{"compound": "Cs2Cd2SPo2", "space_group": "C2/m", "method": "LDA", "calculated VBM–CBM gap [eV]": 0.96}
{"compound": "WNbC2 (tungsten niobium carbide)", "space_group": "R3m", "method": "TM", "calculated VBM–CBM gap [eV]": 0.00}
{"compound": "Si2N2O", "space_group": "Cmc21", "system": "+0.8% biaxial strain in the (100) plane", "method": "PBEsol", "calculated VBM–CBM gap [eV]": 4.86}
{"compound": "TiSn3Se8 (titanium tin selenide)", "space_group": "P2/m", "system": "uniaxial [100] strain of +2.4%", "method": "HSEsol", "calculated VBM–CBM gap [eV]": 0.00}
{"compound": "Ag2GeSeTe2", "space_group": "Cmc2_1", "method": "HSE06", "calculated VBM–CBM gap [eV]": 0.57}
{"compound": "mercurous iodide", "space_group": "I4/mmm", "method": "SCAN0", "calculated VBM–CBM gap [eV]": 2.48, "measured": "band gap 2.37 eV (at 300 K, by optical absorption, on a single crystal)"}
{"compound": "Sc6Sn2O (scandium tin oxide)", "space_group": "Fm-3m", "method": "HSEsol", "calculated VBM–CBM gap [eV]": 0.00}
{"compound": "Zr4GaC2P", "space_group": "P-6m2", "method": "r2SCAN", "calculated VBM–CBM gap [eV]": 0.00}
{"compound": "Nb3VP4 (niobium vanadium phosphide)", "space_group": "P3m1", "system": "lattice fixed to that of Hf3VP4", "method": "HSE06", "calculated VBM–CBM gap [eV]": 0.00}
{"compound": "Y2ZnSnN4 (yttrium zinc tin nitride)", "space_group": "Pm", "method": "r2SCAN", "calculated VBM–CBM gap [eV]": 0.46}
{"compound": "zircon-type gadolinium arsenate", "method": "r2SCAN", "calculated VBM–CBM gap [eV]": 4.75}
{"compound": "wurtzite indium antimonide", "space_group": "P6_3mc", "system": "+1.5% [0001]/[1-100] shear strain", "method": "HSE12", "calculated VBM–CBM gap [eV]": 0.61, "measured": "unstrained InSb (zincblende, F-43m): band gap 0.17 eV (300 K)"}